First-principles data

YSc2Al3N6 (C2); PBE (remark: doubtful: it includes the strain energy of another functional's geometry); formation energy per atom -1.34 eV atom⁻¹
LiNbO2 (P-6m2); PBE; mean atomic volume 10.3 Å³/atom; vs measured: LiNbO2 (P63/mmc): volume = 9.66 Å³/atom (diffraction)